## Ca₃Al₂N₄ [Pnnm]
r2SCAN + SOC results
r2SCAN gap with the coupling: 2.19 eV

## La₃SbAsN [P2₁/m]
r2SCAN + SOC results
r2SCAN gap with the coupling: 0.09 eV

## Ca₃Br₅Cl [Cmmm]
r2SCAN + SOC results
r2SCAN gap with the coupling: 5.00 eV

## CaScBO4 [P21/m]
r2SCAN + SOC results
r2SCAN gap with the coupling: 4.11 eV

## ScInSe2 [R3m]
r2SCAN + SOC results
r2SCAN gap with the coupling: 0.06 eV

## Cs₂GeP₄O₁₃ [P1̄]
r2SCAN + SOC results
r2SCAN gap with the coupling: 5.35 eV

## Sr₂NF [R3̄m]
r2SCAN + SOC results
r2SCAN gap with the coupling: 1.94 eV

## LiPbPaS₄ [Imma]
r2SCAN + SOC results
r2SCAN gap with the coupling: 1.14 eV

## CsCuPo [C2/m]
r2SCAN + SOC results
r2SCAN gap with the coupling: 0.35 eV

## Sn4Se3S [Pmn21]
r2SCAN + SOC results
r2SCAN gap with the coupling: 0.41 eV
lab value: Sn4Se3S (alloy, Pnma): band gap = 0.94 eV (300 K)

## Pb₂HgO₂Cl₂ [C2/m]
r2SCAN + SOC results
r2SCAN gap with the coupling: 2.43 eV

## Pt(NH3)4Cl2 [I4/mmm]
r2SCAN + SOC results
r2SCAN gap with the coupling: 3.21 eV

## NaLi₂IBr₂ [Cmc2₁]
r2SCAN + SOC results
r2SCAN gap with the coupling: 4.71 eV

## NaInSn2Br8 [P2/m]
r2SCAN + SOC results
r2SCAN gap with the coupling: 1.68 eV

## K₂(OH)Br [P2₁/m]
r2SCAN + SOC results
r2SCAN gap with the coupling: 4.28 eV

## K₂Ag₂HgCl₆ [C2/m]
r2SCAN + SOC results
r2SCAN gap with the coupling: 2.24 eV